DFT-PBE run on SrAgOF (P4/nmm), at 8 GPa finished: change in volume = -8.769 %
DFT-PBE run on Sr2HfRuO6 (strontium hafnium ruthenium oxide) (I4/m), -2% biaxial strain in the (100) plane finished: net moment = 0.20 μB/atom
r2SCAN+rVV10 run on BN (P63/mmc), +2% biaxial strain in the (0001) plane finished: volume = 9.3 Å³/atom; vs experimental value: unstrained BN (P63/mmc): volume = 9.04 Å³/atom (diffraction)
PET-OMat-S (machine-learned potential) run on PbCaFeTaO6 (F-43m), at 12 GPa finished: volume = 11.4 Å³/atom
DFT-PBEsol run on ScAlO3, sheet (remark: doubtful) finished: ionization energy = 7.94 eV
DFT-PBEsol run on In5AlSb4As2 (Cm) finished: density = 5.460 g/cm³, mean distance to the nearest neighbour = 2.661 Å, lattice constant a = 7.727 Å, lattice constant b = 13.35 Å, lattice constant c = 7.732 Å, β of the conventional cell = 109.3 °
PET-OMAD-S (machine-learned potential) run on In2GaAs3 (indium gallium arsenide) (P3m1) finished: energy of formation = -0.21 eV/atom
HSE06@PBE run on Zn4HfGeSi2N8 (P1) finished: calculated smallest direct gap = 4.094 eV
DFT-PBE run on intermetallic YNi5 (P6/mmm), +1% biaxial strain in the (0001) plane finished: net moment = 0.24 μB/atom
r2SCAN+D4 run on rocksalt cadmium selenide finished: volume = 22.8 Å³/atom; vs experimental value: CdSe (P63mc): volume = 28.05 Å³/atom (diffraction)
WC run on TiWAlC (titanium tungsten aluminum carbide) (P-6m2), P-6m2 order with 0% unlike pairs (remark: doubtful: it includes the strain energy of another functional's geometry) finished: energy relative to the P-3m1 order = 18.06 meV/atom
DFT-r2SCAN run on Mg2Cd2SeTe3 (Cm) finished: lattice constant a = 16.70 Å, lattice constant b = 4.522 Å, lattice constant c = 7.814 Å, density = 4.675 g/cm³, mean distance to the nearest neighbour = 2.716 Å, β of the conventional cell = 117.8 °
PET-OMat-S (machine-learned potential) run on NiFe (R-3m) finished: volume = 11.2 Å³/atom; vs experimental value: NiFe (P4/mmm): volume = 11.49 Å³/atom (diffraction)
MACE-MPA-0 (machine-learned potential) run on cobalt aluminide (Pm-3m), on the lattice of RhAl finished: longitudinal speed of sound in a polycrystal = 5.553 km/s, transverse speed of sound in a polycrystal = 3.540 km/s, elastic Debye temperature = 486.4 K; vs experimental value: unstrained CoAl (Pm-3m): Debye temperature = 630 K (calorimetric, adiabatic low-temperature calorimetry)
DFT-PBE run on alpha-tin finished: volume = 36.8 Å³/atom; vs experimental value: volume = 34.19 Å³/atom (diffraction)
DFT-PBEsol run on Al2SeS, atomically thin sheet finished: energy of formation = -0.75 eV/atom
rVV10 run on ZrSn3Se8 (zirconium tin selenide) (P-3m1) (remark: doubtful: the gap is so narrow that the bands may be inverted) finished: hole mass (harmonic mean over directions) = 0.544 m_e
DFT-PBE run on intermetallic Ni3Fe (C2/m), -0.5% biaxial strain in the (001) plane finished: density of states within about 0.2 eV of the Fermi level = 1.208 states/eV per atom, mean Fermi velocity = 2.530 10⁵ m/s, spin polarisation near the Fermi level = -73.25 %, largest spin moment on one atom = 2.712 μB, energy relative to the unstrained cell = 0.547 meV/atom, mean in-plane stress, positive in tension = -1.488 GPa; vs experimental value: unstrained Ni3Fe (Cu3Au type, Pm-3m): ordered moment = 2.99 μB (for Fe, ordered state)
rev-vdW-DF2 run on GeSe (F-43m) finished: energy of formation = 0.05 eV/atom; vs experimental value: GeSe (Pnma): formation enthalpy = -0.26066 eV/atom (298.15 K)
DFT-PBEsol run on intermetallic Ni2CuAl (P3m1), on the lattice of Ni2CuSn finished: density of states within about 0.4 eV of the Fermi level = 0.720 states/eV per atom
DFT-r2SCAN run on In2GaAlO6 (indium gallium aluminum oxide) (R3), at 5 GPa finished: volume = 10.3 Å³/atom
PBE+U run on Ag2MnInF7 (silver manganese indium fluoride) (Imma) finished: energy of formation = -2.29 eV/atom
PET-MAD-S 1.6 (machine-learned potential) run on intermetallic PdAuAg2 (Pmm2), -1% biaxial strain in the (001) plane finished: volume = 16.7 Å³/atom
TPSS run on MnTe (P63/mmc), +2% uniaxial strain along [11-20] (remark: not the ground state) finished: net moment = 1.96 μB/atom